Computed values

bond-order (force field) gives Cd2 Se1 Te1 (P3m1, trigonal) (biaxially strained by +1.5% in the (0001) plane) a lowest zone-centre optic mode frequency (negative when imaginary) of 56.50 cm⁻¹.
GFN1-xTB (tight binding) predicts that SiGe (Cm) (at 0.5 GPa) has a lowest zone-centre optic mode frequency (negative when imaginary) of 75.75 cm⁻¹.
PBE+D3(BJ) gives Sb2 Se2 Te1 (R3m, rhombohedral) ((0001) biaxial strain, ε$_∥$ = +3%, ε$_⊥$ = 0) a lowest zone-centre optic mode frequency (negative when imaginary) of 45.73 cm⁻¹.
MACE-MPA-0 (machine-learned potential) gives Cd1 Mn1 O6 Ti2 (R3, rhombohedral) a lowest zone-centre optic mode frequency (negative when imaginary) of 126.8 cm⁻¹.
BLYP gives In1 Zn1 (Pmma, orthorhombic) (in the unit cell of MgZn) a lowest zone-centre optic mode frequency (negative when imaginary) of 52.07 cm⁻¹.
PET-OMat-S (machine-learned potential) gives BaMg2Bi2 (P-3m1) a lowest zone-centre optic mode frequency (negative when imaginary) of 47.32 cm⁻¹.
GGA-PBEsol gives O5 V2 (R-3m, rhombohedral) (remark: doubtful: it relaxed to a cell whose proportions differ from the given one's by over 8%) a lowest zone-centre optic mode frequency (negative when imaginary) of -62.81 cm⁻¹.
GGA-PBE gives Au1 Pt1 (P4/mmm, tetragonal) (biaxially strained by -0.5% in the (110) plane) a lowest zone-centre optic mode frequency (negative when imaginary) of 94.02 cm⁻¹.
GFN1-xTB (tight binding) predicts that PbSi3C4 (Pmm2) has a lowest zone-centre optic mode frequency (negative when imaginary) of 125.7 cm⁻¹.
GGA-PBE gives O2 Ti1 (P3$_2$21, trigonal) a lowest zone-centre optic mode frequency (negative when imaginary) of 20.43 cm⁻¹, an average high-frequency dielectric constant of 3.657, a mean long-wavelength refractive index of 1.912 and an optical anisotropy Δn (n$_e$ − n$_o$) of 0.036. Experiment gives O2 Ti1 (anatase, I41/amd) a refractive index of 2.52 (powder, pigment). Experiment gives O2 Ti1 (rutile, P42/mnm) an electronic permittivity of 7 (single crystal, direction not clearly stated) and a size of the birefringence of 0.287 (mean value).
PET-MAD-S 1.6 (machine-learned potential) gives Mo1 Nb7 (Pm-3, cubic) a lowest zone-centre optic mode frequency (negative when imaginary) of 110.1 cm⁻¹.
GGA-PBEsol predicts that matlockite-type SrFCl (P4/nmm, tetragonal) (biaxially strained by +1.2% in the (001) plane) has a lowest zone-centre optic mode frequency (negative when imaginary) of 104.5 cm⁻¹, an average high-frequency dielectric constant of 2.977, a mean long-wavelength refractive index of 1.725 and an optical anisotropy Δn (n$_e$ − n$_o$) of -0.016. When unstrained SrFCl (P4/nmm) is measured, the electronic permittivity is 2.645 (along c) and the refractive index is 1.651 (at 589 nm, middle principal value).